crystal & symmetry & functional & formation energy [eV atom⁻¹] & observed \\
\hline
Tb$_4$GaSbS$_9$ & Aea2 & LAK & -1.79 & - \\
Ba$_3$V$_2$O$_8$ & R-3m & HSE06+D3 & -3.03 & - \\
ZrGeO4 & I41/a & DFT (LDA) & -2.94 & - \\
zinc-blende AlAs & F-43m & BLYP & -0.69 & formation enthalpy = -27 kcal/mol \\
orthorhombic InVO$_4$ & - & optB86b-vdW & -2.18 & - \\
rutile-type FeF$_2$ & - & PET-OMATPES (a learned potential that was trained on r2SCAN), at its own relaxed structure and not DFT's & -2.36 & formation enthalpy = -711.3 kJ/mol (298 K) \\
Hf$_2$Au & I4/mmm & r2SCAN+rVV10, corrected for spin-orbit coupling & -0.48 & - \\
EuTiO3 & Pm-3m & PBE0 & -3.27 & - \\
beta-Bi$_2$Mo$_2$O$_9$ & - & vdW-DF3-opt2 & -1.88 & - \\
ScCu$_2$ & I4/mmm & r2SCAN+rVV10 & -0.24 & - \\
xenotime ErPO$_4$ & - & r2SCANh & -3.37 & formation enthalpy = -1985 kJ/mol, or -3.429 eV/atom (powder, 298 K, oxide-melt drop solution calorimetry) \\
AgTaO3 & R3c & rVV10 & -2.18 & - \\
AuCl3 & P21/c & vdW-DF-cx & -0.38 & formation enthalpy = -118.4 kJ/mol (298 K) \\
B11 ZrAg & P4/nmm & rVV10 & -0.13 & - \\
tetragonal spinel LiZnNbO$_4$ & P4$_3$22 & BLYP & -2.39 & - \\
Tl6SI4 & P4/mnc & rev-vdW-DF2 & -0.58 & formation enthalpy = -595 kJ/mol (at 298 K, by electromotive force measurements) \\